BaPd2Ga2 (I4/mmm)
functional: r²SCAN
formation energy per atom: -0.70 eV/atom

cubic ScZrRhPd (F-43m, #216)
functional: r²SCAN
formation energy per atom: -0.83 eV/atom

triclinic C12H8F2N2O2 (P-1, #2)
functional: r2SCAN+rVV10
formation energy per atom: -0.32 eV/atom

monoclinic C6H8Ag5N3O11S2 (C2/m, #12)
functional: r2SCAN+rVV10
formation energy per atom: -0.48 eV/atom

orthorhombic Ti2Si (Pnma, #62)
functional: r²SCAN
formation energy per atom: -0.66 eV/atom

monoclinic KNaMg2Cl6 (C2/c, #15)
functional: r2SCAN+rVV10
formation energy per atom: -2.15 eV/atom

cubic Y4CoIn (F-43m, #216)
functional: r²SCAN
formation energy per atom: -0.28 eV/atom

monoclinic SrPtGeO5 (C2/c, #15)
functional: r²SCAN
formation energy per atom: -1.78 eV/atom

Sc3Pd4In2 (P-3m1)
functional: r²SCAN
formation energy per atom: -0.81 eV/atom

RhZn3Ga (P213)
functional: r²SCAN
formation energy per atom: -0.32 eV/atom

monoclinic LiVMoO6 (Cm, #8)
functional: r²SCAN
formation energy per atom: -2.32 eV/atom

monoclinic Zn3GeTe2F6 (C2, #5)
functional: r²SCAN
formation energy per atom: -1.91 eV/atom

ScNi (Pnma)
functional: r²SCAN
formation energy per atom: -0.45 eV/atom
experimental value: ScNi (Pm-3m): formation enthalpy -89.3 kJ/mol (give or take 0.024, by direct synthesis calorimetry)

monoclinic Na3MnNp2Se6 (C2/m, #12)
functional: r2SCAN+rVV10
formation energy per atom: -1.51 eV/atom

SrAuAl (P4/nmm)
functional: r²SCAN
formation energy per atom: -0.66 eV/atom

trigonal Sc3RhCu2 (P-3m1, #164)
functional: r²SCAN
formation energy per atom: -0.53 eV/atom